Simulation summary

Within HSE12, F4InLi in Cmmm (using the LiGaF4 cell parameters) is found to have a calculated smallest direct gap of 8.080 eV.

Mg2OS in Pmmn was studied in r2SCAN+D3(BJ), where its calculated smallest direct gap equals 3.913 eV.

BP in P-6m2 (uniaxial strain ε = -3% along [1-100]) was studied in GFN1-xTB (tight binding), where its calculated smallest direct gap equals 0.741 eV. When BP (F-43m) is measured, the smallest direct gap is 4.25 eV (film, photo- and electroreflectance).

Within SOGGA11-X, AgGaPH in P3m1 is found to have a calculated smallest direct gap of 4.023 eV.

orthorhombic Bi2O5Si in Cmc21 was studied in HSE06, where its calculated smallest direct gap equals 4.021 eV.

Ag3AsSe4 in P-43m (-0.8% (111) biaxial strain) was studied in HISS (remark: doubtful), where its calculated smallest direct gap equals 1.159 eV.

Sc3GaN4 in I4/mmm (at 5 GPa) was studied in LDA, where its calculated smallest direct gap equals 0.398 eV.

CCsFO3Sr in P-6m2 was studied in HSE06, where its calculated smallest direct gap equals 6.067 eV.

Within v2-sregTM, AgGaO2 in I-42d (uniaxial strain ε = -2.4% along [110]) (remark: doubtful: the gap is so narrow that the bands may be crossed or inverted) is found to have a calculated smallest direct gap of 0.228 eV. Experiment gives unstrained AgGaO2 (β, cristobalite structure, Pna21) a band gap of 2.18 eV.

Within r2SCAN0, AgAs2Ca2Cu in P-6m2 is found to have a calculated smallest direct gap of 1.613 eV.

GaIn3Se4 in R3m (uniaxial strain ε = +0.8% along [11-20]) was studied in LDA, where its calculated smallest direct gap equals 0.161 eV.

Ag2GeMgS4 in I-42m was studied in GGA-PBEsol, where its calculated smallest direct gap equals 0.757 eV.

Ba3O9Sc4 in R3 (using the Ba3Y4O9 cell parameters) was studied in r²SCAN, where its calculated smallest direct gap equals 3.857 eV.

Ag2HgGeS4 in I-42m was studied in HSE06, where its calculated smallest direct gap equals 1.265 eV.

Within LDA, chalcopyrite MgSiN2 in I-42d (at 5 GPa) is found to have a calculated smallest direct gap of 3.589 eV. Experiment gives MgSiN2 (Pna21) a smallest direct gap of 6.35 eV (film, optical transmittance).

AlAs3B2 in I-4m2 (under 10 GPa pressure) was studied in Hartree-Fock, where its calculated smallest direct gap equals 7.224 eV.

Within evGW0@PBEsol, CuH6IrK2 in P-3m1 (+1% (0001) biaxial strain) is found to have a calculated smallest direct gap of 3.736 eV.

Al2GaP2Sb in I-4m2 (under 1 GPa pressure) was studied in HSE06, where its calculated smallest direct gap equals 1.759 eV.

Within HISS+SOC, Li2BiSbSe4 in P2/m is found to have a calculated smallest direct gap of 1.015 eV.

Ba3Mg2Cu2P4 in P-3m1 was studied in GW (G0W0@r2SCAN), where its calculated smallest direct gap equals 1.256 eV.

Mg2O3Zn in P-6m2 (+2% biaxial strain in (0001), no Poisson relaxation) was studied in M06, where its calculated smallest direct gap equals 4.767 eV.

Within HSE06, BiCdPSi in I212121 (uniaxial strain ε = -1.2% along [010]) is found to have a calculated smallest direct gap of 0.406 eV, an energy relative to the unstrained cell of 0.655 meV/atom and a uniaxial stress, positive in tension of -0.657 GPa.

ferroelectric orthorhombic HfO2 (uniaxial strain ε = +0.5% along [100]) was studied in LAK, where its calculated smallest direct gap equals 5.295 eV. In experiments on unstrained HfO2 (monoclinic, P21/c), the smallest direct gap is 5.61 eV (powder, 300 K, diffuse reflectance).

Ga2InSb3 in I-4m2 was studied in r²SCAN (remark: doubtful: the gap is so narrow that the bands may be crossed or inverted), where its calculated smallest direct gap equals 0.124 eV.

Within r2SCANh, layered LiNbO2 is found to have a calculated smallest direct gap of 2.390 eV.

Within GGA-PBEsol, CdHgMg2Te4 in P3m1 (+2% biaxial strain in (0001), no Poisson relaxation) is found to have a calculated smallest direct gap of 0.469 eV.

Cs3Po2Se2Ta in Fmm2 was studied in r²SCAN, where its calculated smallest direct gap equals 1.962 eV.

As4BaMg2Sr3 in Cm was studied in sX-LDA, where its calculated smallest direct gap equals 1.271 eV.

Cd2Hg2Se3Te in Pm (+0.75% (100) biaxial strain) was studied in HSE06, where its calculated smallest direct gap equals 0.312 eV.

Within HSE06, BaTe in P63/mmc is found to have a calculated smallest direct gap of 2.378 eV.

Within revTPSS, PNO in Cc is found to have a calculated smallest direct gap of 5.807 eV.

Within r2SCAN+D3(BJ), Cl4LiY in C2/m (uniaxial strain ε = -1% along [010]) is found to have a calculated smallest direct gap of 4.253 eV.